GeSi5N8 (R-3m), at 3 GPa by DFT (PBEsol) -> cell length a 5.523 Å, c-axis lattice parameter 13.60 Å, ρ_calc 4.509 g cm⁻³, mean distance to the closest neighbouring atom 1.815 Å, shortest Ge nearest-neighbour distance 1.951 Å, longest Ge bond length in the first coordination shell 1.951 Å
Nb2TiVO8 (Cm) by DFT (PBEsol) -> cell length a 12.23 Å, b lattice parameter 3.900 Å, c-axis lattice parameter 6.572 Å, ρ_calc 4.565 g cm⁻³, mean distance to the closest neighbouring atom 1.892 Å, lattice angle β of the conventional cell 106.7 °
1T'-MoTe2, +0.5% uniaxial strain parallel to [010] by r2SCAN+D3(BJ) -> cell length a 6.320 Å, b lattice parameter 3.512 Å, c-axis lattice parameter 13.92 Å, ρ_calc 7.561 g cm⁻³, mean distance to the closest neighbouring atom 2.735 Å, shortest Te nearest-neighbour distance 2.698 Å; vs measured: MoTe2 (1T' monoclinic, P21/m): a = 6.328, b = 3.477 Å (300 K, monoclinic setting, neutron powder diffraction, on the paper's own axes); unstrained MoTe2 (β, monoclinic, P21/m): density 7.67 g/cm³
CaMn3Pt4O12 (Immm) by PBE+U -> cell length a 7.708 Å, b lattice parameter 7.745 Å, c-axis lattice parameter 7.750 Å
LuCrB3C (Pbam) by DFT (PBE) -> cell length a 5.730 Å, b lattice parameter 10.83 Å, c-axis lattice parameter 3.491 Å
Cu6GaBi (P-6m2) by DFT (PBE) -> cell length a 5.674 Å, c-axis lattice parameter 4.204 Å, ρ_calc 9.349 g cm⁻³, mean distance to the closest neighbouring atom 2.595 Å, shortest Bi nearest-neighbour distance 2.793 Å, longest Bi bond length in the first coordination shell 2.837 Å
spinel CoNi2O4 (Fd-3m) by r2SCAN meta-GGA -> cell length a 8.146 Å, ρ_calc 5.907 g cm⁻³, mean distance to the closest neighbouring atom 1.920 Å
Ge3Si3N8 (C2) by DFT (PBEsol) -> cell length a 9.368 Å, b lattice parameter 6.640 Å, c-axis lattice parameter 6.578 Å, ρ_calc 4.709 g cm⁻³, mean distance to the closest neighbouring atom 1.764 Å, lattice angle β of the conventional cell 134.5 °
delta-AuSn (P63/mmc), -2% uniaxial strain along [1-100] by DFT (PBE) -> cell length a 4.365 Å, c-axis lattice parameter 5.673 Å, ρ_calc 11.01 g cm⁻³, mean distance to the closest neighbouring atom 2.871 Å, shortest Sn nearest-neighbour distance 2.906 Å, longest Sn bond length in the first coordination shell 2.914 Å; vs measured: unstrained AuSn (P63/mmc): density 11.833 g/cm³ (287.8 K, specific gravity of alloy at this composition); unstrained AuSn (hP4, P63/mmc): a = 4.322, c = 5.523 Å
TaMoS2Te2 (P-6m2), -0.8% uniaxial strain parallel to [0001] by rev-vdW-DF2 -> cell length a 3.321 Å, c-axis lattice parameter 13.45 Å, ρ_calc 7.709 g cm⁻³, mean distance to the closest neighbouring atom 2.627 Å, shortest Te nearest-neighbour distance 2.808 Å, longest Te bond length in the first coordination shell 2.808 Å
Tl2ClI (Amm2) by DFT (PBEsol) -> cell length a 4.903 Å, b lattice parameter 4.510 Å, c-axis lattice parameter 12.28 Å, ρ_calc 6.987 g cm⁻³, mean distance to the closest neighbouring atom 3.084 Å, shortest Cl nearest-neighbour distance 2.920 Å
ZrTiN2 (P-6m2) by DFT (PBE) -> cell length a 3.078 Å, c-axis lattice parameter 5.310 Å, ρ_calc 6.369 g cm⁻³, mean distance to the closest neighbouring atom 2.199 Å
Li4ZrS3O (Cmc21), +0.8% uniaxial strain along [100] by DFT (PBE) -> cell length a 9.854 Å, b lattice parameter 8.802 Å, c-axis lattice parameter 7.390 Å, ρ_calc 2.396 g cm⁻³, mean distance to the closest neighbouring atom 2.165 Å, shortest O nearest-neighbour distance 1.967 Å
ZrTi3O8 (C222), +1.2% biaxial strain in the (100) plane by DFT (PBEsol) -> cell length a 5.330 Å, b lattice parameter 10.01 Å, c-axis lattice parameter 5.479 Å, ρ_calc 4.121 g cm⁻³, mean distance to the closest neighbouring atom 1.941 Å, shortest O nearest-neighbour distance 1.911 Å
Cd2AsI (R-3m) by DFT (PBE) -> cell length a 4.236 Å, c-axis lattice parameter 21.55 Å, ρ_calc 6.346 g cm⁻³, mean distance to the closest neighbouring atom 2.929 Å
Al5P3As2 (R3m), +3% biaxial strain in the (0001) plane by DFT (PBEsol) -> cell length a 4.045 Å, c-axis lattice parameter 47.35 Å, ρ_calc 2.804 g cm⁻³, mean distance to the closest neighbouring atom 2.404 Å, shortest P nearest-neighbour distance 2.373 Å, longest P bond length in the first coordination shell 2.441 Å